Calculated properties

With DFT (r2SCAN), we obtain for CaFe2Ge2 (I4/mmm, no. 139) a cell volume per atom of 17.0 Å3/atom.

Calculations on HgS (Pnma, no. 62) with r²SCAN+rVV10 yield a cell volume per atom of 24.4 Å3/atom. Experimentally, HgS (F-43m) has a volume of 25.05 Å³/atom (diffraction).

Calculations on BFe5 (Cmcm, no. 63) with DFT (r2SCAN) yield a cell volume per atom of 10.5 Å3/atom.

Calculations on Al12Si3Ta2Ti3 (I4/mmm, no. 139) with DFT (PBE) yield a cell volume per atom of 15.5 Å3/atom.

Calculations on Ba2Cl2CuO2 (I4/mmm, no. 139) with r²SCAN+rVV10 yield a cell volume per atom of 19.6 Å3/atom.

Calculations on F3LiV (R-3, no. 148) with r²SCAN+U yield a cell volume per atom of 10.8 Å3/atom.

With r²SCAN+U, we obtain for vacancy-ordered double perovskite Cs2MoCl6 (Fm-3m) a cell volume per atom of 31.2 Å3/atom. In experiments on Cs2MoCl6 (Fm-3m), the volume is 29.58 Å³/atom (293 K, diffraction).

Calculations on BiCl2LaO2 (P21/m, no. 11) with r²SCANh yield a cell volume per atom of 19.4 Å3/atom.

With r²SCAN+rVV10, we obtain for Mn2PSe (C2, no. 5) a cell volume per atom of 22.0 Å3/atom.

With r²SCAN+rVV10, we obtain for LuN3W (P212121, no. 19) a cell volume per atom of 11.6 Å3/atom.

Calculations on BiCl2CuS (Cmcm, no. 63) with HSEsol yield a cell volume per atom of 21.2 Å3/atom. Measurements on it find a volume of 21.81 Å³/atom (diffraction).

Calculations on BaMg2Ir2 (I4/mmm) with DFT (r2SCAN) yield a cell volume per atom of 22.1 Å3/atom.